{"formula": "T2-MgAl2C2", "case": "P_C, doped with 16.7% phosphorus", "xc": "PBE+D3(BJ)", "theoretical widest gap near the Fermi level [eV]": 1.620, "theoretical gap between filled and empty levels [eV]": 0.000}
{"formula": "FeB-type lanthanum monosilicide", "xc": "r2SCAN+SOC", "density of states within about 0.4 eV of the Fermi level [states/eV per atom]": 0.762}
{"formula": "rock-salt lead monoselenide", "sg": "#225", "xc": "PBE0", "theoretical band gap [eV]": 1.51, "experiment": "band gap = 0.28 eV (cubic, direct)"}
{"formula": "orthorhombic La1 O1 S1", "sg": "#64", "case": "(1 1 0) surface, 8.1 Å thick layer", "xc": "PBE0@PBE", "theoretical band gap [eV]": 3.75, "experiment": "La1 O1 S1 (Cmce): optical gap = 2.56 eV (the onset of absorption within the sulphur pairs, at an unstated temperature, by diffuse reflectance, on a powder)"}
{"formula": "trigonal ordered In0.5Al0.5N", "sg": "#156", "xc": "LDA", "remark": "doubtful", "mean electronic relative permittivity": 6.103, "long-wavelength refractive index (mean over directions)": 2.470}
{"formula": "triclinic Ga3 In5 S3 Se5", "sg": "#1", "case": "Se_In⁰ (site 5 of 5), 32-atom supercell", "xc": "PBE+D3(BJ)", "mean outward shift of the defect site's first shell of neighbours [Å]": 0.140, "largest shift of a host atom [Å]": 1.189}
{"formula": "delafossite PdCoO2", "sg": "#166", "case": "(10-10) surface, 6.6 Å thick layer", "xc": "PW91", "work function [eV]": 4.82, "experiment": "PdCoO2 (R-3m): work function = 7.8 eV (single crystal, (0001) face, scanning tunnelling microscopy)"}
{"formula": "CsPbBr3", "sg": "Pnma", "case": "(010) surface, 6.7 Å film", "xc": "LDA", "theoretical band gap [eV]": 3.25}
{"formula": "rhombohedral Al4 As2 In1 P3", "sg": "#160", "case": "(11-20) surface, 8.0 Å thick layer", "xc": "PET-OMat-S (machine-learned potential)", "surface energy [J/m2]": 0.71}
{"formula": "orthorhombic As1 In3 P1 Sb1", "sg": "#44", "case": "(0 1 0) surface, 6.5 Å thick layer", "xc": "PW91", "remark": "doubtful: it includes the strain energy of another functional's geometry", "surface energy [J/m2]": 0.46}
{"formula": "CuPt-ordered In0.5Ga0.5Sb", "sg": "#160", "case": "(11-20) surface, 8.9 Å thick layer", "xc": "r2SCAN", "ionization energy [eV]": 4.80}
{"formula": "monoclinic SiC (carborundum)", "sg": "#5", "xc": "PBEsol", "density of states within about 0.4 eV of the Fermi level [states/eV per atom]": 0.193}